First-principles data

Crystal & Space group & Case & Method & Atomic volume [Å³/atom] & measured \\
\hline
rock-salt ZrB & Fm-3m & - & DFT-LDA & 14.1 & - \\
zinc-blende GaSb & F-43m & -1% uniaxial strain along [001] & DFT (PBEsol) & 28.4 & - \\
Nb$_{2}$TaTi & No. 99 & - & r2SCAN meta-GGA & 17.7 & - \\
blue gold (In$_{2}$Au) & - & at 2 GPa & r2SCAN meta-GGA & 23.0 & In2Au (Fm-3m) at ambient pressure: volume 22.91 Å³/atom (diffraction) \\
AlInN2 & R-3m & - & revPBE & 10.9 & - \\
4H-zinc monosulfide & No. 186 & relaxed from P63mc & DFT (PBE) & 20.1 & volume 19.81 Å³/atom (4-layer polytype, diffraction) \\
AlTi$_{2}$N MAX phase & - & under biaxial strain of -2.4% in the (0001) plane & r2SCAN meta-GGA & 12.6 & - \\
B1 lanthanum monoarsenide & - & - & optB88-vdW & 29.9 & volume 28.72 Å³/atom (diffraction) \\